HISS+SOC run on Ag2In5 [C2/m, No. 12] finished: computed band gap = 0.00 eV
optB88-vdW run on LuTe [P-6m2, No. 187] finished: volume = 27.8 Å³ per atom; vs measured: LuTe (Fm-3m): volume 26.48 Å³/atom (diffraction)
PET-OMat-S (machine-learned potential) run on Mn2FeZnC [P4/mmm, No. 123] finished: lowest optical phonon at the zone centre (negative if imaginary) = 163.2 cm⁻¹
v2-sregTM run on Ga2Mg5Bi [I4/mmm], +0.8% biaxial strain in the (001) plane finished: computed band gap = 0.00 eV
GAM run on RaO [F-43m, No. 216] finished: computed smallest direct gap = 2.258 eV
HSEsol run on PrAgAl3 [I4mm, No. 107] finished: density of states within about 0.2 eV of the Fermi level = 0.224 states/eV per atom, spin polarisation near the Fermi level = -3.59 %, largest spin moment on one atom = 2.027 μB
PBEsol run on BaCdBiH [P4/nmm, No. 129] finished: volume = 25.0 Å³ per atom
r2SCAN run on KHgTlCl6 [P312, No. 149] finished: elastic constant C33 = 15.07 GPa, elastic constant C44 = 6.73 GPa, Poisson's ratio (Hill average) = 0.372, longitudinal speed of sound in a polycrystal = 2.432 km/s, transverse speed of sound in a polycrystal = 1.097 km/s, elastic Debye temperature = 117.7 K
PBEsol run on TaNi7 [P-6m2, No. 187] finished: bulk modulus = 236 GPa
PBEsol run on LiAg4 [Immm, No. 71] finished: formation energy = -0.09 eV per atom
PET-OMat-S (machine-learned potential) run on TaNb3Co2Si4 [C2, No. 5] finished: bulk modulus = 205 GPa
r2SCAN run on Ga4Al3N3As4 [Imm2, No. 44], (010)-plane biaxial strain: +1% finished: energy relative to the unstrained cell = 2.224 meV/atom, mean in-plane stress, positive in tension = 2.098 GPa
PBEsol run on V [Im-3m] finished: computed band gap = 0.00 eV; vs measured: band gap 0 eV (a metal, no gap)
r2SCAN run on Sc2Ni3 [Cmce, No. 64] finished: lattice constant a = 4.931 Å, lattice constant b = 8.386 Å, lattice constant c = 7.224 Å, density = 5.915 g/cm³, mean distance to the nearest neighbour = 2.451 Å
r2SCAN run on Mn3Fe3PtNi [P4mm, No. 99] finished: magnetic moment = 2.64 μB per atom
SevenNet-l3i5 (machine-learned potential) run on ZrMn6GaSi5 [P-6m2, No. 187] finished: elastic constant C44 = 86.16 GPa, Poisson's ratio (Hill average) = 0.261, longitudinal speed of sound in a polycrystal = 6.929 km/s, transverse speed of sound in a polycrystal = 3.940 km/s, elastic Debye temperature = 558.1 K
HSE06 run on RbNa2P [Pmmn, No. 59] finished: computed smallest direct gap = 0.843 eV
PBEsol run on Ca2SnZnO4 [P2/m, No. 10], under an applied pressure of 16 GPa finished: median energy of the optical transitions = 5.572 eV
OFR2 run on Cr3Co [Pm-3n, No. 223] (remark: doubtful) finished: volume = 10.9 Å³ per atom
r2SCAN run on Cr5NiTe8 [P2/m, No. 10] finished: computed band gap = 0.00 eV
HSE06 run on PtNi7B4 [Cmm2, No. 35] finished: volume = 9.0 Å³ per atom
HSE06 run on In2AlGaSe6 [P1, No. 1], +1.5% [001] uniaxial strain finished: computed band gap = 2.00 eV
rVV10 run on C6H8As2 [P21/c], at 8 GPa finished: electron effective mass = 0.67 electron masses
PET-MAD-S 1.6 (machine-learned potential) run on MgLuPd4In2 [R-3m], +1.5% uniaxial strain along [0001], other dimensions held finished: energy relative to the unstrained cell = 2.185 meV/atom, uniaxial stress, positive in tension = 2.603 GPa